DFT results

HSE predicts that BaTeSeS [Pmm2] (remark: doubtful: the cell and its end members may not have kept one structure) has an energy of mixing from BaTeSe2 and BaTeS2 in the P4mm structure of 13.30 meV/atom.

PET-OMat-S (machine-learned potential) gives Nb4VCN4 [P-6m2] a lowest optical phonon at the zone centre (negative if imaginary) of 100.6 cm⁻¹.

r²SCAN predicts that Ca2Ag [I4/mcm] has a lattice constant a of 7.480 Å, a lattice constant c of 6.663 Å, a density of 3.350 g/cm³ and a mean distance to the nearest neighbour of 3.222 Å.

MS-PBEl gives Ba3Sc2ZrS5O4 [P1] (remark: doubtful: it includes the strain energy of another functional's geometry) an energy of formation of -2.43 eV per atom.

HSE gives SbNO [I212121] a volume of 20.6 Å³ per atom.

HISS+SOC predicts that NiAs-type MgTe [P63/mmc] has a calculated smallest direct gap of 2.948 eV. When MgTe (F-43m) is measured, the band gap is 3.5 eV (quoted in the Experimental column of Table 1).

HSE gives Ba5Sb2OTe [P4/mmm] (on the lattice of Ba5Sb2OSe) a lowest optical phonon at the zone centre (negative if imaginary) of 30.91 cm⁻¹.

HISS gives LiLu2RuO6 [P21/c] (-0.8% uniaxial strain along [010]) a volume of 10.8 Å³ per atom.

HSE predicts that CsTlCu2Br3Cl [P1] has a volume of 36.7 Å³ per atom.

BEEF-vdW predicts that PtNi2Co3 [P4/mmm] has a density of states within about 0.2 eV of the Fermi level of 1.348 states/eV per atom, a spin polarisation near the Fermi level of -76.88 % and a largest spin moment on one atom of 1.804 μB.

GGA-PBEsol predicts that HfZr2NbN4 [Pmmm] has an energy of formation of -1.79 eV per atom.

r²SCAN predicts that InGa2PSb2 [I-4m2] has an energy of formation of -0.23 eV per atom.

r2SCAN+D3(BJ) predicts that HfTiSnPtSe8 [P2/m] has a volume of 23.8 Å³ per atom.

GGA-PBEsol gives LaPbO2Br [I4mm] (-1% biaxial strain in the (001) plane) a lowest optical phonon at the zone centre (negative if imaginary) of 68.94 cm⁻¹, a mean electronic relative permittivity of 5.155, a long-wavelength refractive index (mean over directions) of 2.270 and a birefringence (extraordinary less ordinary index) of -0.078.

r2SCAN+D4 gives CsK2TlCl4 [P2/m] (remark: without LO-TO splitting) a top optical phonon of 159 cm⁻¹.

GGA-PBEsol predicts that La3Al2 [Immm] has a volume of 27.8 Å³ per atom.